Calculated properties

We ran r²SCAN+SOC on ZrCuSi₂ [No. 129] and found that its volume is 15.5 Å³/atom.
We ran SCAN+rVV10 on ordered GeS₀.₅Te₁.₅ [No. 8] and found that its formation energy is -0.04 eV/atom.
When Mg₃Pd₂PtGa₃ [No. 189] is calculated with DFT-r2SCAN, the formation energy is -0.62 eV/atom.
We ran DFT-r2SCAN on ordered Al₀.₂₅In₀.₇₅Se [No. 221] and found that its formation energy is -0.48 eV/atom.
When CdPdAu6 [I4/mmm] is calculated with TM, the volume is 17.0 Å³/atom.
When GaAl₃N₃As [No. 156] ((0001)-plane biaxial strain: -2.4%) is calculated with DFT-PBEsol (remark: doubtful), the energy relative to the unstrained cell is 10.30 meV/atom.
When ordered CdS₀.₂Se₀.₈ [No. 160] is calculated with r²SCAN+D3(BJ)-ATM+SOC, the formation energy is -0.76 eV/atom.
We ran DFT-HSE06 on CdZn3Te2Se2 [Amm2] and found that its formation energy is -0.69 eV/atom.
We ran r²SCAN-L on cubic perovskite CaNbO3 [Pm-3m] and found that its density of states within about 0.2 eV of the Fermi level is 0.251 states/eV per atom.
When Ba3SrHf2S8 [C2] is calculated with r²SCAN+SOC, the volume is 30.3 Å³/atom.
We ran DFT (LDA) on Sr₄PbSe₅ [No. 87] and found that its volume is 28.6 Å³/atom.
When L10 FePt (under 3 GPa) is calculated with DFT (LDA), the lowest optical phonon at the zone centre (negative if imaginary) is 174.8 cm⁻¹.
We ran DFT-PBEsol on Be₃Hg₂ZnS₆ [No. 156] ((0001)-plane biaxial strain: -1.2%) and found that its computed band gap is 0.21 eV.
We ran rVV10 on AgAuBr₂Cl₂ [No. 2] and found that its computed band gap is 0.24 eV.
We ran PET-OMAD-S (machine-learned potential) on BeCd₂ZnS₄ [No. 160] and found that its volume is 20.6 Å³/atom.
We ran optPBE-vdW on β-HgS [No. 216] (uniaxially strained by +0.5% along [001]) (remark: without LO-TO splitting) and found that its highest zone-center phonon is 152 cm-1. As measured, HgS (F-43m) has a highest zone-centre phonon of 177 cm⁻¹ (film, optical spectra).
When ordered In₀.₂₅Ga₀.₇₅P₀.₂₅Sb₀.₇₅ [No. 156] (uniaxially strained by -1% along [11̄00]) is calculated with PET-OMAD-S (machine-learned potential) (remark: without LO-TO splitting), the highest zone-center phonon is 304 cm-1.
When Rb2CdF6 [Fm-3m] is calculated with r²SCAN+SOC, the formation energy is -2.09 eV/atom.
We ran r²SCAN+D3(BJ) on C₂HgN₂S₂ [No. 12] (under 1.5 GPa) and found that its computed smallest direct gap is 2.674 eV.
When MnCo₂Ge [No. 225] is calculated with DFT-HSE06, the volume is 11.8 Å³/atom.
When BeCd₂ZnSe₄ [No. 160] is calculated with HISS, the computed smallest direct gap is 2.307 eV.
When MnCo4 [I4/m] is calculated with DFT-r2SCAN (remark: doubtful), the elastic constant C11 is 233.8 GPa, the elastic constant C12 is 147.5 GPa, the elastic constant C13 is 148.1 GPa, the elastic constant C33 is 220.0 GPa, the elastic constant C44 is 90.64 GPa and the highest zone-centre vibration of the computed cell is 286.6 cm⁻¹.
We ran DFT (LDA) on NiAs-type NbS [P63/mmc] (-1% uniaxial strain along [1-100]) and found that its lowest optical phonon at the zone centre (negative if imaginary) is 156.0 cm⁻¹.
We ran rVV10 on Pd₆FeCoAg₄ [No. 139] (remark: not the ground state) and found that its magnetic moment is 0.50 μB/atom.